{"formula": "ZrCl", "sg": "No. 164", "xc": "isotropic Eliashberg theory in PBEsol", "superconducting temperature by isotropic Eliashberg theory [K]": 9.3}
{"formula": "Mn3In2O8", "sg": "No. 12", "xc": "r2SCAN+U", "volume [Å³ per atom]": 12}
{"formula": "CsBaScTe3", "sg": "No. 63", "xc": "DFT-PBE", "computed band gap [eV]": 1.6}
{"formula": "Zn2VN3", "sg": "Cmc21", "xc": "r2SCAN+rVV10", "magnetic moment [μB per atom]": 0.0}
{"formula": "Co4BP", "sg": "No. 174", "xc": "DFT-r2SCAN", "formation energy [eV per atom]": -0.2}
{"formula": "Mn2Hf3Ta2O13", "sg": "P1", "xc": "DFT-PBE", "density [g/cm³]": 8.89, "energy above competing phases [meV/atom]": 62, "cohesive energy [eV/atom]": 6.98}
{"formula": "K2CrS2", "sg": "No. 72", "xc": "DFT-r2SCAN", "density [g/cm³]": 2.41, "cohesive energy [eV/atom]": 3.37}
{"formula": "Gd2ThO2S3", "sg": "No. 107", "xc": "DFT-r2SCAN", "shear modulus [GPa]": 48.4, "Young's modulus [GPa]": 124}
{"formula": "HfFe5", "sg": "No. 216", "case": "transition: Curie", "xc": "PBE force theorem, Monte Carlo", "Curie temperature by the force theorem [K]": 1389}
{"formula": "AlO(OH)", "sg": "Pmn21", "xc": "PBE+D3", "magnetic moment [μB per atom]": 0.0}
{"formula": "VMo3O6", "sg": "No. 148", "xc": "r2SCAN+U", "computed band gap [eV]": 1.3}
{"formula": "Sr2CrRuO6", "sg": "No. 148", "case": "transition: Curie", "xc": "r2SCAN fit to orders, Monte Carlo", "Curie temperature by the fit to orders [K]": 625}
{"formula": "CdNi2F9", "sg": "P1", "xc": "r2SCAN+U", "density [g/cm³]": 4.68, "energy above competing phases [meV/atom]": 66}
{"formula": "SiNF", "sg": "No. 156", "xc": "r2SCAN+rVV10", "density [g/cm³]": 3.00, "cohesive energy [eV/atom]": 5.61}
{"formula": "Ag2CdSe2", "sg": "No. 164", "xc": "PBEsol, harmonic", "lowest optical phonon at Γ (negative if imaginary) by PBEsol [cm⁻¹]": 69, "highest phonon at Γ without the LO shift by PBEsol [cm⁻¹]": 164, "lowest phonon among the waves that double the cell (negative if imaginary) by PBEsol [cm⁻¹]": 12, "most imaginary phonon (negative, or 0 if there is none) by PBEsol [cm⁻¹]": 0, "top of the phonon spectrum by PBEsol [cm⁻¹]": 167, "mean phonon frequency by PBEsol [cm⁻¹]": 93}
{"formula": "Sc3Al2N4", "sg": "No. 166", "xc": "DFT-r2SCAN", "formation energy [eV per atom]": -1.7}
{"formula": "Th3UO8", "sg": "No. 166", "xc": "DFT-r2SCAN", "density [g/cm³]": 10.21, "energy above competing phases [meV/atom]": 7, "cohesive energy [eV/atom]": 7.89}
{"formula": "NaIrIn4", "sg": "No. 69", "case": "spin polarisation off", "xc": "DFT-r2SCAN", "volume [Å³ per atom]": 24}
{"formula": "AcOCl", "sg": "P4/nmm", "xc": "r2SCAN+rVV10, averaged at 300 K", "mean hole mass [mₑ]": 2.45}
{"formula": "PdPt2RhO6", "sg": "Cmmm", "xc": "DFT-r2SCAN", "volume [Å³ per atom]": 11}
{"formula": "SrV2O6", "sg": "No. 12", "case": "spin polarisation off", "xc": "DFT-r2SCAN", "volume [Å³ per atom]": 14, "lab value": "SrV2O6 (Pnma): volume 12.49 Å³/atom (diffraction)"}
{"formula": "KIn2NbS4", "sg": "I-42m", "xc": "G0W0 with the Bethe-Salpeter equation (from r2SCAN)", "remark": "estimated for the indirect exciton, with the direct one at 2.65 eV", "computed optical gap by G0W0 and the Bethe-Salpeter equation [eV]": 2.47}
{"formula": "NaSbTe2", "sg": "No. 166", "xc": "r2SCAN+D3", "magnetic moment [μB per atom]": 0.0}
{"formula": "Hf2Zr3O10", "sg": "No. 44", "xc": "DFT-r2SCAN", "magnetic moment [μB per atom]": 0.0}
{"formula": "KBaAg2Te4", "sg": "P4mm", "xc": "r2SCAN+rVV10", "volume [Å³ per atom]": 31}
{"formula": "MnI2", "sg": "Fd-3m", "case": "transition: Curie", "xc": "r2SCAN+U fit to orders", "Curie-Weiss temperature by the fit to orders [K]": 8, "lab value": "MnI2 (P-3m1): Curie-Weiss temperature -4 K (fit 35-200 K)"}
{"formula": "Np2In5Sn", "sg": "Pbam", "xc": "DFT-r2SCAN", "magnetic moment [μB per atom]": 0.0}
{"formula": "ZnHfF6", "sg": "No. 148", "xc": "DFT-PBE", "formation energy [eV per atom]": -3.2}
{"formula": "HgPtSe3", "sg": "C2/m", "xc": "r2SCAN+rVV10", "density [g/cm³]": 9.03, "energy above competing phases [meV/atom]": 52, "cohesive energy [eV/atom]": 3.31}
{"formula": "NaBiO2", "sg": "No. 15", "xc": "r2SCAN+rVV10", "volume [Å³ per atom]": 15, "lab value": "volume 15.60 Å³/atom (diffraction)"}
{"formula": "YZn3N3", "sg": "No. 194", "xc": "DFT-HSE06", "formation energy [eV per atom]": -0.5}
{"formula": "Rb2FeF6", "sg": "C2/m", "xc": "r2SCAN+U", "volume [Å³ per atom]": 16}